Simulation summary

Experimentally, RuAs2 (Pnnm) has a volume of 16.61 Å³/atom (diffraction).
Q: What does r²SCAN give for marcasite-type RuAs2 (Pnnm)?
A: The average volume per atom is 17 Å3/atom.

Q: What does MACE-MPA-0 (machine-learned potential) give for monoclinic sodium copper oxide Na4CuO3 (Cc)?
A: The average volume per atom is 15 Å3/atom.